At the PBEsol level, hexagonal CaGeIn in P-62m (lattice parameters set to CaCdGe values) (remark: doubtful) shows a DOS within ~0.2 eV of EF of 0.320 states/eV per atom. According to PBEsol, hexagonal Ni2In in P63/mmc (at 8 GPa) has a DOS within ~0.2 eV of EF of 0.639 states/eV per atom. As measured, NiSi (Pnma) has a volume of 12.09 Å³/atom (diffraction). According to PBE, orthorhombic nickel monosilicide in Pmmn has a cell volume per atom of 12 Å³ per atom. At the r2SCAN level, hexagonal RhRu9 in P-6m2 (biaxially strained by +1.2% in the (0001) plane) shows a cell volume per atom of 14 Å³ per atom. According to PBEsol, CsCl-type CaPd in Pm-3m has a DOS within ~0.2 eV of EF of 0.387 states/eV per atom, a shear modulus (VRH average) of 21.21 GPa, an aggregate Young's modulus Y (VRH) of 57.20 GPa, an elastic stiffness coefficient c11 of 79.28 GPa, an elastic stiffness coefficient c12 of 54.78 GPa and an elastic stiffness coefficient c44 of 30.63 GPa. When MoO2 (P42/mnm) is measured, the volume is 11.02 Å³/atom (diffraction). According to PBEsol, rutile molybdenum dioxide in P42/mnm has a cell volume per atom of 11 Å³ per atom. According to PBE, tetragonal rubidium ozonide in I4/mcm (remark: doubtful: the average over energy may be far from the value at the Fermi level itself, and can even change the other way) has a DOS within ~0.4 eV of EF of 0.678 states/eV per atom. At the rigid-ion Morse (force field) level, orthorhombic GeO8SiSn2 in Pmmm (biaxially strained by -1% in the (100) plane) shows a cell volume per atom of 10 Å³ per atom. According to r2SCAN, tetragonal B2Ga3N5 in I-4m2 has a calculated density of 5.550 g cm⁻³, a mean NN distance of 1.761 Å, a lattice parameter a of 2.891 Å, a unit cell dimension c of 21.53 Å and a ⟨dNN⟩ (B site, 4-fold coordination) of 1.669 Å. According to PBE, tetragonal AgAl10CuNb2Ta2 in I4/mmm ((001) biaxial strain, ε∥ = +3%, ε⊥ = 0) (remark: doubtful: the average over energy may be far from the value at the Fermi level itself, and can even change the other way) has a DOS within ~0.4 eV of EF of 0.603 states/eV per atom. According to r2SCAN, monoclinic MoN5W4 in Cm (at 8 gigapascals) has a DOS within ~0.2 eV of EF of 0.499 states/eV per atom. According to MACE-MPA-0 (machine-learned potential), rhombohedral Mg2O6SiTi in R3 has a shear modulus (VRH average) of 94.05 GPa, an aggregate Young's modulus Y (VRH) of 237.7 GPa, an elastic stiffness coefficient c11 of 348.4 GPa, an elastic stiffness coefficient c12 of 134.3 GPa, an elastic stiffness coefficient c13 of 72.85 GPa and an elastic stiffness coefficient c33 of 275.9 GPa. At the r2SCAN level, monoclinic AlAu3GeLa in P2/m shows a theoretical bandgap energy of 0.0 eV. According to LDA, MnNiAl2 in P4/mmm has a DOS within ~0.2 eV of EF of 0.444 states/eV per atom, an average band velocity magnitude at EF of 4.404 10⁵ m/s, a spin polarization near EF of -23.58 % and a max. atomic spin moment ms of 2.234 μ_B. At the HSE06@PBE level, monoclinic Br3Cs4P3 in Cm shows a theoretical bandgap energy of 2.8 eV. At the PBEsol level, trigonal GePb4Sn in P3m1 shows a DOS within ~0.2 eV of EF of 0.233 states/eV per atom.